* RuCoGeSi in P4mm, No. 99, (110) plane strained biaxially by -3%, remaining dimensions unchanged: GGA-PBEsol calculated band gap 0.00 eV
* V2HfMoO8 in Cmmm: SCAN net moment 0.33 μB per atom
* InGaAl2Sb4 in P3m1, -3% biaxial strain in the (0001) plane: HSE calculated band gap 0.73 eV
* dinickel silicide (Ni2Si) in Fm-3m, No. 225, keeping the Pd2Si lattice: GGA-PBE calculated band gap 0.00 eV [measured: unstrained Ni2Si (Pnma): band gap = 0 eV (metallic, no gap)]
* PdNiSi2 in P4mm: RPBE energy of formation -0.39 eV per atom
* Mg2AsTe2 in P6_3/mmc, No. 194, under an applied pressure of 6 GPa: GGA-PBEsol volume 22.3 Å³ per atom
* K2Ag2SeTe in P4mm, +1.6% uniaxial strain along [001]: PET-OMat-S+D3(BJ) (machine-learned potential) energy relative to the unstrained cell 0.825 meV/atom, uniaxial stress, positive in tension 0.611 GPa
* AgLaSTe in P2_1/c, No. 14, (010) plane strained biaxially by +1.6%, remaining dimensions unchanged: GGA-PBE calculated smallest direct gap 0.735 eV
* CoAgAl2 in P4/mmm, -2% biaxial strain in the (001) plane: WC net moment 0.11 μB per atom
* indium gallium aluminum arsenide In2GaAl2As5 in Cm, No. 8: GGA-PBEsol energy of formation -0.30 eV per atom
* CuAu-type GaInAs2: r²SCAN volume 25.5 Å³ per atom
* WSeTe, nanosheet, +2.25% uniaxial strain along the shortest lattice vector: rev-vdW-DF2 (remark: without LO-TO splitting) top optical phonon 271 cm⁻¹
* cadmium zinc oxide Cd3Zn5O8 in Amm2, No. 38: MACE-MPA-0 (machine-learned potential) energy of formation -1.39 eV per atom
* PbCl2, sheet: PET-OMAD-S (machine-learned potential) (remark: without LO-TO splitting) top optical phonon 177 cm⁻¹
* titanium tungsten oxide TiWO5 in I4mm, No. 107, keeping the SnWO5 lattice: TASK (remark: doubtful) hole mass (harmonic mean over directions) 1.716 m_e
* barium lanthanum tantalum oxide Ba2LaTaO6 in C2/m, No. 12: HSE06@PBE calculated band gap 5.36 eV
* cadmium manganese telluride CdMnTe2 in Cmmm, No. 65: r²SCAN net moment 0.00 μB per atom
* manganese oxide Mn5O8 in C2/m, No. 12: RPBE net moment 0.08 μB per atom
* elemental sulfur (S) in P3_121, No. 152: PET-MAD-S 1.6 (machine-learned potential) volume 27.6 Å³ per atom [measured: S (Fddd): volume = 25.76 Å³/atom (298 K, diffraction)]
* vanadium(IV) oxide (VO2) in P4_2/mnm, No. 136, keeping the NbO2 lattice: GGA-PBEsol mean distance to the nearest neighbour 1.932 Å, mean distance from the V site to its 6 nearest neighbours 2.019 Å
* SnGeSi2O8 in Pm, No. 6: SevenNet-l3i5 (machine-learned potential) bulk modulus 234 GPa
* AlBNP in P-6m2, No. 187, [1-100]–[11-20] shear strain: +1.5%: DFT-LDA lowest optical phonon at the zone centre (negative if imaginary) 48.79 cm⁻¹
* Ge3Si3N8 in Pm, No. 6, +1.5% (001) biaxial strain: MACE-MPA-0+D3(BJ) (machine-learned potential) volume 11.6 Å³ per atom
* Nb2CN in R-3m, No. 166, (10-10) plane strained biaxially by +1%, remaining dimensions unchanged: DFT-LDA density of states within about 0.2 eV of the Fermi level 0.317 states/eV per atom, mean Fermi velocity 7.253 10⁵ m/s
* intermetallic Ag3Zn3CdSn in Pmm2, No. 25: DFT-LDA (remark: doubtful) density of states within about 0.2 eV of the Fermi level 0.272 states/eV per atom
* tungsten zirconium sulfide WZrS4 in P-6m2, No. 187: rev-vdW-DF2 energy of formation -1.15 eV per atom
* MgS in Fm-3m, on the lattice of MgSe: PET-OMAD-S (machine-learned potential) bulk modulus 42 GPa [measured: unstrained MgS (Fm-3m): bulk modulus = 78.9 GPa]
* Bi3SbTe6 in R3m, No. 160, -1% (0001) biaxial strain: PBE+D3(BJ) lattice constant a 4.310 Å, lattice constant c 61.05 Å, density 7.682 g/cm³, mean distance to the nearest neighbour 3.074 Å, shortest distance from Bi to its first shell of neighbours 3.055 Å, longest distance from Bi to its first shell of neighbours 3.230 Å
* magnesium cadmium oxide MgCd2O3 in P-3m1, No. 164: HSE06@PBE calculated band gap 1.85 eV
* tungsten niobium sulfide WNbS4 in P-6m2, No. 187: PBE+D3(BJ) volume 18.0 Å³ per atom
* NbZr2SiO8 in Cmmm, No. 65: SevenNet-l3i5 (machine-learned potential) bulk modulus 211 GPa
* strontium calcium molybdenum oxide Sr2CaMoO6 in I4/m, No. 87: GGA-PBE volume 14.1 Å³ per atom [measured: Sr2CaMoO6 (P21/c): volume = 13.79 Å³/atom (diffraction)]